{"compound": "1T-TaS₂", "system": "-0.75% axial strain in the [112̄0] direction", "method": "r2SCAN+D3(BJ)", "mean atomic volume [A^3/atom]": 19.3, "observed": "unstrained TaS2 (Fmm2): volume = 35.06 Å³/atom (diffraction)"}
{"compound": "tetragonal TiPtNi₂Ge₂", "space_group": "P4mm, tetragonal", "method": "PBEsol", "mean atomic volume [A^3/atom]": 13.6}